DFT results

When CuCoMn2Ge2 (space group P-6m2, #187) is calculated with PBE, the DOS within ~0.2 eV of EF is 0.691 states/eV per atom, the spin polarization P close to the Fermi level is -15.51 % and the largest single-site spin moment (m_max) is 2.614 μB.

When InS (space group R3m) is calculated with PBE+D3(BJ), the c33 is 35.26 GPa and the c44 is 11.25 GPa.

As measured, ZnGeN2 (Pna21) has a band gap of 3.4 eV (direct). When ZnGeN2 (zinc germanium nitride) (space group Pmc2_1, #26) is calculated with PBEsol, the calculated band gap is 1.28 eV.

When ordered Si1.5Ge0.5C (space group Cm, #8) ((001) biaxial strain, ε = -0.8%) is calculated with PBE, the DOS within ~0.4 eV of EF is 0.143 states/eV per atom.

When AgNbO3 (silver niobate) (space group R-3, #148) is calculated with r²SCAN, the energy relative to the Pm-3m phase is -31.57 meV/atom.

We ran PBE+D3(BJ) on NbLuP2I2 (space group Pm, #6) ((100) biaxial strain, ε = +3%) and found that its length of lattice vector a is 6.113 angstrom, its lattice constant b is 3.924 angstrom, its unit-cell parameter c is 6.900 angstrom, its calculated density is 5.856 g cm⁻³, its average nearest-neighbor distance is 2.636 angstrom and its minimum first-shell distance around I is 3.003 angstrom.

When SnCdSiGeO7 (space group P1, #1) (ε = +2.4% along [010], all other strain components zero) is calculated with r²SCAN, the energy difference ΔE with respect to the unstrained lattice is 4.776 meV/atom and the uniaxial stress σ (positive in tension) is 5.526 GPa.

Measurements on unstrained ZnCO3 (R-3c) find a static permittivity of 9.58 (powder, coaxial line at 900 MHz). We ran PBEsol on smithsonite (zinc carbonate) (space group R-3c, #167) (+1.6% equibiaxial strain in (0001), other strain components zero) and found that its low-frequency dielectric constant is 11.5.